DFT results

KGdCr2O6 [P4/mmm], (001) biaxial strain, ε = -1.5%
functional: PBE
strain normal to the (001) plane: 1.312 %

wurtz-stannite Li2CdSnS4, (001) biaxial strain, ε = +1.2%
functional: rev-vdW-DF2
calculated smallest direct gap: 1.920 eV
lab value: unstrained Li2CdSnS4 (Pmn21): band gap 3.26 eV (powder, diffuse reflectance)

WSeTe, sheet, +4.8% biaxial strain in its plane
functional: MACE-MPA-0 (machine-learned potential)
lowest optical phonon at the zone centre (negative if imaginary): 121.9 cm⁻¹

PtNi5Al2 [R-3m]
functional: PBEsol
volume: 11.7 Å³ per atom

ordered CdS0.5Se0.5 [P3m1]
functional: PBEsol
density: 5.263 g/cm³
mean distance to the nearest neighbour: 2.555 Å

In6As5N [P31m], (0001) biaxial strain, ε = -2.4%
functional: r2SCAN
energy relative to the unstrained cell: 14.17 meV/atom
mean in-plane stress, positive in tension: -3.646 GPa

GaAl2N3 [Cmc2_1]
functional: PBEsol
calculated smallest direct gap: 3.366 eV
lab value: GaAl2N3 (alloy, P63mc): band gap 4.87 eV (film, optical transmittance and reflectance)

ScSnSbTe4, sheet
functional: LDA
remark: doubtful
ionization energy: 4.54 eV